Computed values

When CdLi2F6 (Fm-3m) is calculated with HSE (remark: without LO-TO splitting), the top optical phonon is 526 cm-1.
When Zn2HgMgTe4 (P-4m2) (on the lattice of CdHgZn2Te4) is calculated with DD-r2SCANH, the calculated smallest direct gap is 1.813 eV.
When Pd2ZrMg (Fm-3m) is calculated with r²SCAN, the density of states within about 0.2 eV of the Fermi level is 0.609 states/eV per atom, the mean Fermi velocity is 5.462 10⁵ m/s, the Drude plasma energy (mean over directions) is 5.564 eV and the resistivity times mean free path, ρλ (mean over directions) is 9.550 10⁻¹⁶ Ω m².
We ran HSE on Cd2Ge2AsP3 (C2) and found that its lowest optical phonon at the zone centre (negative if imaginary) is 61.37 cm⁻¹.
We ran r²SCAN on Zr2RuZn (P4/mmm) and found that its lowest optical phonon at the zone centre (negative if imaginary) is 112.8 cm⁻¹.
We ran GGA-PBEsol on CuB2O4 (C2/c) (remark: not the ground state) and found that its energy of formation is -1.87 eV/atom.
We ran LAK on rubidium orthovanadate (Rb3VO4) (P-43m) and found that its volume is 22.8 Å³/atom.
We ran r²SCAN on Ag2CaBaP2 (P-3m1) (remark: doubtful: the gap is so narrow that the bands may be inverted) and found that its hole mass (harmonic mean over directions) is 0.121 m_e.
We ran rev-vdW-DF2 on WNbCSn (P-6m2) and found that its density of states within about 0.2 eV of the Fermi level is 0.670 states/eV per atom.
We ran SCAN on InScSe2 (P6_3/mmc) (on the lattice of ScInS2) and found that its calculated band gap is 0.00 eV.
When Co4P4SeS3 (R3) is calculated with HSE, the calculated band gap is 1.96 eV.
When CaN6 (P21/m) is calculated with vdW-DF, the mean electron mass is 1.13 m_e.
We ran r²SCAN on CuAuLaCa (F-43m) and found that its bulk modulus is 60 GPa.
When copper(I) chromite (CuCrO2) (Cmcm) (+3% uniaxial strain along [100]) is calculated with vdW-DF-cx+U, the largest spin moment on one atom is 2.970 μB. In the lab, unstrained CuCrO2 (R-3m) shows an ordered moment of 2.8 μB (single crystal, for Cr, 5 K, neutron diffraction).
We ran r²SCAN on Rh5Mg (P-62m) (-1% biaxial strain in the (0001) plane) (remark: without LO-TO splitting) and found that its top optical phonon is 328 cm-1.
We ran PET-OMat-S (machine-learned potential) on InAl5N6 (P3m1) and found that its volume is 11.5 Å³/atom.